Compound & Symmetry & System & Method & Remark & Result & experiment \\
\hline
Sc$_{3}$PtGa$_{5}$ & P$\bar{6}$2m & (10$\bar{1}$0) surface, d$_{slab}$ = 11.4 Å & r2SCAN+SOC & - & DOS within ~0.2 eV of E$_{F}$ 0.524 states/eV per atom & - \\
Sr4RhAg & C2/c & (010) surface, 14.4 Å film & r2SCAN & - & DOS within ~0.2 eV of E$_{F}$ 0.645 states/eV per atom & - \\
Ti$_{5}$Pt$_{4}$Pd & P4/mmm & (110) surface, d$_{slab}$ = 7.9 Å & PBEsol & - & DOS within ~0.2 eV of E$_{F}$ 1.196 states/eV per atom & - \\
Y$_{2}$PdGe & Amm2 & (010) surface, d$_{slab}$ = 11.6 Å & PBEsol & - & DOS within ~0.2 eV of E$_{F}$ 0.786 states/eV per atom & - \\
Au$_{5}$CuBi$_{4}$ & I4 & (110) surface, d$_{slab}$ = 6.1 Å & r2SCAN & doubtful & DOS within ~0.2 eV of E$_{F}$ 0.241 states/eV per atom & - \\
TaRu$_{5}$Si$_{4}$ & P4/mmm & (110) surface, d$_{slab}$ = 8.2 Å & PBEsol & - & DOS within ~0.2 eV of E$_{F}$ 0.474 states/eV per atom & - \\
SrPtGe & P2$_{1}$3 & (001) surface, d$_{slab}$ = 6.6 Å & r2SCAN & - & DOS within ~0.2 eV of E$_{F}$ 0.446 states/eV per atom & - \\
FeCo4Ni8 & C2/m & (001) surface, 10.1 Å film & BEEF-vdW & - & DOS within ~0.2 eV of E$_{F}$ 1.148 states/eV per atom; spin polarization ratio near the Fermi energy -72.16 %; maximum local spin moment 2.629 μB & - \\
Hf2TaS3Se3 & R3 & sheet, 2 layers & LDA & - & DOS within ~0.2 eV of E$_{F}$ 0.428 states/eV per atom & - \\
GaSnTe & R$\bar{3}$m & - & LDA & - & DOS within ~0.2 eV of E$_{F}$ 0.126 states/eV per atom; shear modulus (VRH average) 15.41 GPa; VRH-averaged elastic modulus E 39.95 GPa; single-crystal elastic constant C11 59.55 GPa; single-crystal elastic constant C12 24.95 GPa; single-crystal elastic constant C13 19.47 GPa & - \\
Mn4FePtNi4 & P4mm & (110) surface, 6.1 Å film & HSE06 & - & DOS within ~0.2 eV of E$_{F}$ 0.224 states/eV per atom; spin polarization ratio near the Fermi energy -7.68 %; maximum local spin moment 4.146 μB & - \\
CaCu$_{9}$Cd$_{2}$ & - & (100) film, approximately 8 Å thick, with Ag on the outermost Cd sites & LDA & - & DOS within ~0.2 eV of E$_{F}$ 0.369 states/eV per atom & - \\
LaIrSbO & P4/nmm & (100) surface, 12.6 Å film & HSEsol+SOC & - & DOS within ~0.2 eV of E$_{F}$ 0.158 states/eV per atom & - \\
NbPdSi & Pnma & (010) surface, 9.4 Å film & PBEsol & - & DOS within ~0.2 eV of E$_{F}$ 0.750 states/eV per atom & - \\
B2 uranium antimonide & - & - & PBEsol+SOC & - & DOS within ~0.2 eV of E$_{F}$ 2.468 states/eV per atom; maximum local spin moment 2.225 μB; largest orbital moment magnitude on any atom 2.107 μB & USb (Fm-3m): ordered moment = 2.8 μB (for U) \\
TiTcCoSn & F$\bar{4}$3m & - & LDA & - & DOS within ~0.2 eV of E$_{F}$ 0.260 states/eV per atom; average Fermi velocity 2.003 10⁵ m/s & - \\
ScHfN & P3m1 & (11$\bar{2}$0) surface, d$_{slab}$ = 6.4 Å & r2SCAN & - & DOS within ~0.2 eV of E$_{F}$ 0.849 states/eV per atom & - \\
Ca$_{2}$RuRhO$_{6}$ & C2/m & (110) surface, d$_{slab}$ = 5.9 Å & r2SCAN & - & DOS within ~0.2 eV of E$_{F}$ 0.392 states/eV per atom; spin polarization ratio near the Fermi energy 2.72 %; maximum local spin moment 1.135 μB & - \\
Ca$_{3}$Ga$_{4}$Si$_{2}$ & - & (110) film, around 8 Å in thickness, indices relative to the ordered structure's axes & MS0 & - & DOS within ~0.2 eV of E$_{F}$ 0.469 states/eV per atom & - \\
Pt$_{3}$Ni & - & (100) film, roughly 8 angstroms thick & HISS & - & DOS within ~0.2 eV of E$_{F}$ 0.348 states/eV per atom; spin polarization ratio near the Fermi energy -21.85 %; maximum local spin moment 1.571 μB & - \\
Y$_{3}$Au$_{2}$Ge$_{4}$ & C2/m & (110) surface, d$_{slab}$ = 8.0 Å & PBEsol & - & DOS within ~0.2 eV of E$_{F}$ 0.326 states/eV per atom & - \\
CrCuAl & P4/nmm & (101) surface, d$_{slab}$ = 8.3 Å & MS-PBEl & - & DOS within ~0.2 eV of E$_{F}$ 0.611 states/eV per atom & - \\
CaAu$_{2}$GaAl & P4/nmm & (100) surface, d$_{slab}$ = 6.5 Å & PBEsol & doubtful & DOS within ~0.2 eV of E$_{F}$ 0.461 states/eV per atom & - \\
ordered Mg$_{0.5}$Zn$_{2.5}$Hf$_{2}$ & P4/mmm & (110) surface, d$_{slab}$ = 4.6 Å & PBEsol & - & DOS within ~0.2 eV of E$_{F}$ 1.074 states/eV per atom & - \\
Ti$_{3}$Ir & Immm & (010) surface, d$_{slab}$ = 6.6 Å & PBEsol & - & DOS within ~0.2 eV of E$_{F}$ 1.472 states/eV per atom & - \\
LaScRhSi$_{2}$ & I$\bar{4}$m2 & - & r2SCAN+SOC & - & DOS within ~0.2 eV of E$_{F}$ 0.484 states/eV per atom & - \\
ordered W$_{1.5}$Mo$_{1.5}$Al & R32 & (10$\bar{1}$0) surface, d$_{slab}$ = 4.0 Å & HISS & - & DOS within ~0.2 eV of E$_{F}$ 0.422 states/eV per atom & - \\
HfRuPtSi2 & I-4m2 & (100) surface, 5.9 Å film & HISS+SOC & - & DOS within ~0.2 eV of E$_{F}$ 0.355 states/eV per atom & - \\
Zr$_{3}$Ir$_{2}$RhGa$_{3}$ & P$\bar{6}$2m & - & r2SCAN & - & DOS within ~0.2 eV of E$_{F}$ 0.467 states/eV per atom & - \\
Y$_{6}$Al$_{2}$O & Fm$\bar{3}$m & (111) surface, d$_{slab}$ = 16.4 Å & PBEsol & - & DOS within ~0.2 eV of E$_{F}$ 1.020 states/eV per atom & - \\
fluorite-type PtSn2 & Fm-3m & (110) surface, 11.4 Å film & HSE12s+SOC & - & DOS within ~0.2 eV of E$_{F}$ 0.351 states/eV per atom & - \\
CuInSn & P4$_{2}$/mmc & (101) surface, d$_{slab}$ = 10.9 Å & r2SCAN+SOC & - & DOS within ~0.2 eV of E$_{F}$ 0.374 states/eV per atom & - \\